trigonal tellurium in P3₁21, no. 152 (P = 4 GPa) was studied in PBE+D3 (remark: without LO-TO splitting), where its maximum zone-center phonon frequency (no LO-TO splitting) equals 130 cm^-1. In experiments on Te (trigonal, P3121) at ambient pressure, the highest zone-centre phonon is 140 cm⁻¹ (300 K, Raman scattering).
TiSiC₂ in P-6m2, no. 187 was studied in rev-vdW-DF2 (remark: without LO-TO splitting), where its maximum zone-center phonon frequency (no LO-TO splitting) equals 783 cm^-1.